Computed values

Ag3Pd3Sn2 (R3m) by r2SCAN => volume 17.2 Å³ per atom
polar orthorhombic ZrO2 by r2SCAN (remark: doubtful) => mean electron mass 2.03 electron masses
Tl2Te5 (C2/c) by rVV10 => mean distance from the Tl site to its 4 nearest neighbours 3.266 Å
HfN (P-62m), +1.5% biaxial strain in the (0001) plane by PBEsol => volume 12.8 Å³ per atom [experiment: unstrained HfN (Fm-3m): volume = 11.53 Å³/atom (diffraction)]
In4B3P6Sb (R3m) by PBEsol => elastic constant C44 36.80 GPa, Poisson's ratio (Hill average) 0.287, Vickers hardness (empirical estimate) 6.061 GPa, longitudinal speed of sound in a polycrystal 5.343 km/s, transverse speed of sound in a polycrystal 2.920 km/s, elastic Debye temperature 356.3 K
Cr2FePt9 (P4/mmm) by BLYP => density of states within about 0.4 eV of the Fermi level 1.147 states/eV per atom, spin polarisation near the Fermi level 24.92 %, largest spin moment on one atom 3.214 μB
BeCdGeO4 (I-4) by PBEsol => static permittivity 8.4
MgSiN2 (Cm) by r2SCAN => elastic Debye temperature 873.5 K [experiment: MgSiN2 (Pna21): Debye temperature = 900 K (polycrystal, from elastic constants)]
MnAu5 (Pmmn), AFM, alternating (010) planes by r2SCAN-L (remark: doubtful: it includes the strain energy of another functional's geometry) => energy relative to the ferromagnetic start 7.80 meV per Mn atom
Heusler FeCo2Ge (Fm-3m), +1% biaxial strain in the (001) plane by PBEsol => net moment 1.34 μB per atom [experiment: unstrained FeCo2Ge (Fm-3m): saturation moment per atom = 1.525 μB (polycrystal, magnetometry)]
MnPS3 (C2/m) by r2SCAN+rVV10 => calculated band gap 1.89 eV [experiment: band gap = 3.0 eV (monoclinic)]
NbSiSe (P4/nmm) by LDA (VWN) => density of states within about 0.2 eV of the Fermi level 0.447 states/eV per atom